Calculated properties

crystal  space group  case  theory  remark  result  expt.
ordered LiCl₀.₇₅Br₀.₂₅  C2/m  -1.2% biaxial strain in the (010) plane  PBE0@PBE  -  calculated direct gap E_g,dir 7.809 eV  -
Ti₄C₃N  Pm3̄m  +1.6% biaxial strain in the (001) plane  r²SCAN  -  D(E) averaged from about 0.2 eV below to about 0.2 eV above E_F 0.208 states/eV per atom  -
Cd₃HgZn₂S₆  Cm  +1.2% uniaxial strain along [100]  r²SCAN  -  cell parameter a 15.18 Å; b-axis lattice constant 4.015 Å; length of lattice vector c 9.631 Å; crystallographic density D_x 5.060 g/cc; ⟨d_NN⟩ 2.426 Å; d_min(S–first shell) 2.344 Å  -
gamma-Y₂Si₂O₇  P2₁/c  -2.25% biaxial strain in the (001) plane, other dimensions held  GGA-PBEsol  -  average electron effective mass 0.51 m0  -
D022 NbAl₃  -  +2.4% uniaxial strain along [001]  r²SCAN  -  D(E) averaged from about 0.2 eV below to about 0.2 eV above E_F 0.122 states/eV per atom; strain energy E_s 7.565 meV/atom; σ_uniaxial (tensile > 0) 6.420 GPa  -
NiWSi₄  F222  -  LDA  -  D(E) averaged from about 0.2 eV below to about 0.2 eV above E_F 0.682 states/eV per atom  -
ordered Sc₀.₅In₀.₅N  P3m1  -  PET-OMat-S (machine-learned potential)  -  compression modulus 128 GPa  -
W  Im-3m  -  BLYP  -  atomic volume 16.7 A^3/atom  volume = 15.85 Å³/atom (298 K, diffraction)
CdMnTe2  P4/mmm  on the lattice of CdZnTe2  GGA-PBEsol  -  D(E) averaged from about 0.2 eV below to about 0.2 eV above E_F 0.339 states/eV per atom; average Fermi velocity 6.056 10⁵ m/s; spin polarisation of the electronic states near the Fermi level 15.01 %; maximum atom-resolved spin moment 4.086 μ_B  -
chalcopyrite BeSiN₂  -  +1.2% uniaxial strain along [001]  GGA-PBE  -  cell parameter a 4.060 Å; length of lattice vector c 8.265 Å; crystallographic density D_x 3.175 g/cc; ⟨d_NN⟩ 1.763 Å; d_min(Be–first shell) 1.780 Å; longest Be bond length in the first coordination shell 1.780 Å  unstrained BeSiN2 (wurtzite, P63mc): density = 3.12 g/cm³ (pycnometric)
HgPSe3  C2/m  +2% biaxial strain in the (001) plane, other dimensions held  optB88-vdW  doubtful: the gap is so narrow that the bands may be crossed or inverted  calculated direct gap E_g,dir 0.598 eV  -
Al2O3  Cmc21  -  MACE-MPA-0+D3(BJ) (machine-learned potential)  -  atomic volume 13.5 A^3/atom  Al2O3 (R-3c): volume = 8.53 Å³/atom (diffraction)
BiFeO3  P4mm  at 1 GPa  LDA  -  magnetic moment per atom 0.00 μ_B/atom  BiFeO3 (perovskite): saturation moment per atom = 0.01 μB (in a saturating field, 5 K, weak ferromagnetism of canted antiferromagnet, epitaxial film, SQUID magnetometry)
Ni₂TaSi  P4mm  -  r²SCAN  -  D(E) averaged from about 0.2 eV below to about 0.2 eV above E_F 0.704 states/eV per atom; average Fermi velocity 3.748 10⁵ m/s  -
BiAlO3  I4/mcm  -  GGA-PBEsol  -  crystallographic density D_x 8.835 g/cc; ⟨d_NN⟩ 2.011 Å; cell parameter a 5.293 Å; length of lattice vector c 7.620 Å; mean Bi-site bond distance (CN = 4) 2.444 Å  BiAlO3 (perovskite, R3c): density = 8.201 g/cm³ (from unit-cell volume)
Ge4Si  Imma  -3% biaxial strain in the (010) plane  Tersoff (force field)  -  strain energy E_s 24.20 meV/atom; mean in-plane stress σ_∥ (positive = tensile) -6.122 GPa  -
ordered Al₀.₇₅Ga₀.₂₅P  P4̄3m  +1.6% biaxial strain in the (111) plane  HSE06@PBE  -  calculated bandgap energy 2.19 eV  -
Pb6S5Se  C2/m  -  GGA-PBEsol  -  cell parameter a 13.28 Å; b-axis lattice constant 5.936 Å; length of lattice vector c 8.399 Å; crystallographic density D_x 7.842 g/cc; ⟨d_NN⟩ 2.947 Å; angle β between the conventional lattice vectors a and c 108.4 degrees  -
high tridymite (SiO₂)  -  -2% uniaxial strain along [1-100]  GGA-PBEsol  -  cell parameter a 5.189 Å; length of lattice vector c 8.607 Å; crystallographic density D_x 1.960 g/cc; ⟨d_NN⟩ 1.603 Å; d_min(Si–first shell) 1.600 Å; longest Si bond length in the first coordination shell 1.608 Å  unstrained SiO2 (high tridymite (hexagonal, Z = 4), P63/mmc): density = 2.19 g/cm³ (above 420 C, crystallographic); unstrained SiO2 (high-tridymite, P63/mmc): a = 5.04 Å
Ga2AlAs2Sb  Cm  -2.25% uniaxial strain along [001]  HSE  -  calculated direct gap E_g,dir 1.262 eV  -
K6TaNbO16  C2  -3% biaxial strain in the (001) plane, other dimensions held  GGA-PBE  doubtful  orientationally averaged effective hole mass (harmonic average) 3.863 m0  -
BaSiN₂  R3m  on the lattice of PbSiN2  PBE+D3(BJ)  doubtful  average high-frequency dielectric constant 8.623; directionally averaged long-wavelength refractive index 2.937  -
ordered Sn₀.₆Si₀.₄  Cm  -1% biaxial strain in the (001) plane  r²SCAN  -  longest Sn bond length in the first coordination shell 2.834 Å; lattice strain Δd/d_0 of the (001) planes 0.678 %  -
HfZrO4  Pc  +0.8% uniaxial strain along [010]  GGA-PBEsol  -  cell parameter a 5.019 Å; b-axis lattice constant 5.279 Å; length of lattice vector c 5.045 Å; crystallographic density D_x 8.291 g/cc; ⟨d_NN⟩ 2.064 Å; d_min(Hf–first shell) 2.040 Å  -